Crystal	Symmetry	Case	Method	Result	experimental value
ZrTaC2	P4/mmm	neutral vacancy on the Zr sublattice, pure-element reservoirs, 32-atom supercell	MACE-MPA-0 (machine-learned potential)	energy of formation 6.38 eV	-
rutile TiO2	P42/mnm	-	rigid-ion Morse (force field)	volume per atom 10.5 Å^3/atom	volume = 10.39 Å³/atom (diffraction)
4H-ZnS	P63mc	N substituting for S (site 1 of 2), 1 in 16	PBEsol	theoretical maximum bandgap in the neighbourhood of the Fermi energy 1.940 eV; theoretical ε(lowest unoccupied) − ε(highest occupied) 0.000 eV	undoped ZnS (4H, P63mc): band gap = 3.85 eV
Li2ZnSi2O6	P2	-	PBE+D3	volume per atom 12.8 Å^3/atom	-
Hf2ZrSe3Te3	P3m1	-	PBE+D3(BJ)	lattice constant a 3.800 angstrom; lattice parameter c 19.12 angstrom	-
α-Fe	-	(110) facet, thickness t = 5.9 Å	PET-OMat-S (machine-learned potential)	surface energy 2.59 J m-2	Fe (bcc, Im-3m): mean surface energy = 2.1 J/m²
Mn2AlB2 MAB phase	Cmmm	Mo substituting for Mn, 25% Mo	PBEsol	lattice constant a 2.912 angstrom; cell length b 11.11 angstrom; lattice parameter c 2.933 angstrom; mean distance between the dopant and its 6 nearest neighbours 2.224 angstrom; ΔV_atom/V_atom 7.380 %	-
Au3CuSn4	C2/m	(100) facet, thickness t = 10.8 Å	SevenNet-l3i5 (machine-learned potential)	surface energy 0.58 J m-2	-
GaAlNP	P3m1	neutral antisite Ga on the P sublattice (next to 3 Al and 1 Ga), referenced to the elemental phases, 32 atoms per supercell, biaxial ε_∥ = +0.8% in (0001)	MACE-MPA-0 (machine-learned potential)	energy of formation 2.55 eV	-
AlIn7O12	P1	-	HSE06@PBE	theoretical bandgap 2.71 eV	-
TiSnS2Se2	Pm	-	PBE+D3(BJ)	lowest Γ-point phonon frequency excluding acoustic modes (imaginary reported as negative) 65.02 cm-1	-
Pt2SSe2Te	Cm	(010) facet, thickness t = 5.7 Å	PBE	average nearest-neighbour interatomic distance 2.425 angstrom; separation of the film's two opposite outermost atomic planes 3.623 angstrom; shortest interatomic contact 2.303 angstrom	-